Heusler LuPd2Pb (Fm-3m): theory against experiment

Lattice constant a
- experiment: 6.73 Å (powder X-ray diffraction)
- calculated, PBEsol: 6.717 Å